Task: estimate the DFT (r2SCAN) result for Bi2RuAlO6 (space group Pmm2, #25) (on the lattice of Bi2RuFeO6).
Answer: electronic density of states near the Fermi level (within about 0.2 eV) 0.321 states/eV per atom, near-EF spin polarization -66.79 % and maximum atom-resolved spin moment 0.293 μ_B

Task: estimate the MACE-MPA-0 (machine-learned potential) result for CuGaSe2 (copper gallium diselenide) (space group I41/amd, #141).
Answer: volume 19 Å³ per atom
Experimentally, CuGaSe2 (I-42d) has a volume of 21.76 Å³/atom (293 K, diffraction).